Computed values

With r2SCAN, we obtain for the (1 1 0) facet of monoclinic MnFeSi2 [P2_1, #4] a surface energy σ of 1.84 J/m².
In the lab, BaMn2O3 (monoclinic low-temperature antiferromagnetic phase, C2/m) shows an ordered moment of 4.7 μB (for Mn, neutron powder diffraction). Calculations on orthorhombic BaMn2O3 [Fdd2, #43] with r2SCAN yield a largest atom-resolved magnetic moment of 3.74 μB, a magnetization of 0.00 T and a lowest energy among non-FM spin configurations, referenced to FM of -155.3 meV per magnetic atom.
With r2SCAN+U, we obtain for triclinic Ni3HfO5 [P-1, #2] a density of 7.78 g/cm3 and a decomposition energy (negative if stable) of 45 meV atom⁻¹.
Calculations on trigonal ZnInSnSb3 [P3m1, #156] with r2SCAN yield a bulk modulus K of 44 GPa.